Simulation summary

formula, space group, case, method, remark, result, experimental value
hexagonal InNi, "P6_3/mmc, no. 194", -, PBEsol, -, density of states N(E) averaged over approximately EF ± 0.4 eV 0.594 states/eV per atom; ω_max(Γ) of the simulation cell 233.7 cm⁻¹, -
PoO2, Fm-3m, +2% biaxial strain in the (001) plane, r²SCAN, -, lowest ω_opt(Γ) (< 0 if imaginary) -77.09 cm⁻¹, -
tetragonal VNi2AgS4, "P-42m, no. 111", -, optB86b-vdW, -, net magnetic moment μ 0.2 Bohr magnetons per atom, -
wurtz-stannite Cu2ZnSiS4, -, -, r²SCAN, -, a-axis lattice constant 7.312 Å; b lattice parameter 6.410 Å; c-axis lattice parameter 6.115 Å; theoretical density 4.042 g/cm³; mean NN distance 2.199 Å, "a = 7.437, b = 6.4, c = 6.139 Å (296 K, diffraction, on the paper's own axes), density = 3.94 g/cm³ (orthorhombic)"
Ni3In, P63/mmc, +3% biaxial strain in the (11-20) plane, PBEsol, without LO-TO splitting, highest phonon wavenumber at q = 0 (without LO–TO splitting) 266 cm⁻¹, -
CuAl2-type NiTa2, "I4/mcm, no. 140", -, optB86b-vdW, -, density of states N(E) averaged over approximately EF ± 0.2 eV 1.020 states/eV per atom, -
Pb5SeTe4, C2/m, -, PET-OMat-S (machine-learned potential), -, average volume per atom 34 Å³/atom, -
monoclinic V10ZrHf, "C2/m, no. 12", "(001) biaxial strain, ε = -0.8%", MACE-MPA-0 (machine-learned potential), without LO-TO splitting, highest phonon wavenumber at q = 0 (without LO–TO splitting) 251 cm⁻¹, -
monoclinic Al3NiCo2, "C2/m, no. 12", -, PET-OMat-S (machine-learned potential), -, lowest ω_opt(Γ) (< 0 if imaginary) 146.8 cm⁻¹, -
tetragonal VGaLi2O4, "I-4, no. 82", -, LDA+U, -, largest local magnetic moment (spin contribution) 1.853 μ_B, -
Nb5V3Au4, P1, -, HISS, -, density of states N(E) averaged over approximately EF ± 0.4 eV 0.539 states/eV per atom, -
Ca3Mg2Cu2As4, P-3m1, on the lattice of Sr3Mg2Cu2As4, HISS, -, calculated bandgap 1.2 eV, -
monoclinic GaIn4ScN6, "C2/m, no. 12", -, PET-OMAD-S (machine-learned potential), -, formation energy per atom -0.2 eV/atom, -
tetragonal BeLi2GeSe4, "I-4, no. 82", -, WC, -, calculated Eg^dir 2.163 eV, -
orthorhombic Sn3C2Ge, "Imm2, no. 44", -, MS1, -, density of states N(E) averaged over approximately EF ± 0.2 eV 0.063 states/eV per atom, -
tetragonal Sr4SbTe2Cl, "I4/mmm, no. 139", -, r²SCAN, -, orientationally averaged effective hole mass (harmonic average) 0.501 m_e, -